DFT results

Calculations on zinc-blende HgTe with DFT-LDA yield a cell volume per atom of 33.2 Å³/atom. Experimentally, it has a volume of 34.01 Å³/atom (diffraction). With MACE-MPA-0 (machine-learned potential), we obtain for ordered CoNiGe0.5Si0.5 (space group P4mm, tetragonal) a cell volume per atom of 11.7 Å³/atom. With DFT (PBEsol), we obtain for ordered Mg0.25Cd0.75Se0.25Te0.75 (space group P3m1, trigonal) (-3.6% (0001) biaxial strain, out-of-plane dimension fixed) an energy at which optical absorption first reaches 10 per micrometre of 2.601 eV, a reflectivity at 589 nm of 27.00 %, a refractive index at 589 nm of 3.135, an optical extinction coefficient at a wavelength of 589 nm of 0.284, a refractive index at 193 nm of 1.508 and an optical extinction coefficient at a wavelength of 193 nm of 2.297. With r2SCAN meta-GGA, we obtain for Mg2SiGe2 (space group R3m, rhombohedral) a calculated band-gap energy of 0.00 eV. Calculations on hexagonal La2O2S (space group P-3m1) (+4.5% biaxial strain in the (0001) plane, other dimensions held) with DFT-LDA yield an energy difference ΔE with respect to the unstrained lattice of 57.70 meV/atom and an average of the two in-plane principal stresses (tension taken as positive) of 9.579 GPa. Calculations on CoIn (space group Pm-3m) with DFT-LDA yield an elastic constant C12 of 147.0 GPa, an elastic constant C44 of 96.51 GPa, a maximum spin magnetic moment on a single atom of 0.335 μB, a ν (Hill average) of 0.345, a longitudinal sound speed in the polycrystalline material of 4.859 km s⁻¹ and a S-wave velocity of the polycrystalline material of 2.365 km s⁻¹. Calculations on Co8Al (space group I4/mmm, tetragonal) (NSP calculation) with mBEEF yield a density of states N(E) averaged over approximately EF ± 0.4 eV of 1.743 states/eV per atom. Calculations on ordered YSc0.5Al0.5N2 (space group C2/m, monoclinic) (ε = +2% along [010], all other strain components zero) with DFT-LDA yield an energy difference ΔE with respect to the unstrained lattice of 5.275 meV/atom and a uniaxial stress (tension positive) of 7.054 GPa. With DFT (PBEsol), we obtain for Ba4TiRuO8 (space group Cmmm, orthorhombic) (ε_[010] = -0.5%, uniaxial) a cell volume per atom of 14.9 Å³/atom. With BEEF-vdW, we obtain for PtNi (space group R-3m, rhombohedral) (NSP calculation) a density of states N(E) averaged over approximately EF ± 0.4 eV of 1.930 states/eV per atom. With MGGAC, we obtain for ordered In0.5Al0.5Te (space group I4/mcm, tetragonal) (remark: doubtful: so small a gap may close between the k-points) a calculated band-gap energy of 0.05 eV. With HSE06 hybrid DFT, we obtain for ordered Mg0.25Cd0.5Zn0.25Te (space group R3m, rhombohedral) (R3m ordering, 20% unlike pairs) a theoretical density of 5.143 g/cm^3, an average distance from each atom to its closest neighbor of 2.761 Å, a lattice parameter a of 4.544 Å and a length of lattice vector c of 89.36 Å. Calculations on Pb3ZnSeTe3 (space group P3m1, trigonal) with PET-OMat-S (machine-learned potential) (remark: without LO-TO splitting) yield a highest optical phonon frequency at Γ of 156 cm⁻¹. Calculations on TbMnSb2 (space group P4/nmm, tetragonal) (biaxially strained by +2.4% in the (001) plane) with DFT (PBEsol) yield a lattice parameter a of 4.349 Å, a length of lattice vector c of 9.686 Å, a theoretical density of 8.291 g/cm^3, an average distance from each atom to its closest neighbor of 2.908 Å, a minimum distance from Mn to its nearest neighbors of 2.673 Å and a longest Mn bond length in the first coordination shell of 3.299 Å. With DFT-LDA, we obtain for fcc Ar (space group Fm-3m) (at 6 GPa) a reciprocal of the direction-averaged inverse hole effective mass of 1.239 mₑ. With DFT (PBEsol), we obtain for RbKNaAuF6 (space group F-43m, cubic) a minimum optical phonon frequency ω_min at the Γ point (imaginary modes negative) of -73.12 cm⁻¹. With HSE06 hybrid DFT, we obtain for BaAg2SnSe3Te (space group P1, triclinic) (biaxially strained by -2% in the (001) plane) a cell volume per atom of 29.6 Å³/atom. With r2SCAN meta-GGA, we obtain for Ru3Pt2Ni (space group P3m1, trigonal) a lattice parameter a of 2.719 Å, a length of lattice vector c of 12.85 Å, a theoretical density of 15.18 g/cm^3 and an average distance from each atom to its closest neighbor of 2.613 Å. With PET-OMat-S (machine-learned potential), we obtain for Ru5Pt2Si2Ge2 (space group P3m1) an elastic constant C44 of 9.84 GPa and a ν (Hill average) of 0.431. Calculations on LiCuAlGaSe4 (space group Aem2, orthorhombic) with DFT (PBEsol) yield a calculated band-gap energy of 0.49 eV. With rev-vdW-DF2, we obtain for rock-salt SnSe (initial structure: rock salt) a bulk modulus K of 52 GPa. When SnSe (GeS-type orthorhombic (Phase I), Pnma) is measured, the bulk modulus is 39.8 GPa (powder, 300 K, EOS fit to synchrotron XRD P-V data). Calculations on InAl2Sb3 (space group Imm2) (+0.75% shear strain between [010] and [100]) with MACE-MPA-0 (machine-learned potential) yield a minimum optical phonon frequency ω_min at the Γ point (imaginary modes negative) of 52.05 cm⁻¹. With DFT (PBEsol), we obtain for Ca2GaTaO6 (space group I4/m, tetragonal) a calculated band-gap energy of 4.32 eV. Calculations on Tm2PdPtP2 (space group P-4m2, tetragonal) with DFT (PBEsol) yield a cell volume per atom of 19.6 Å³/atom.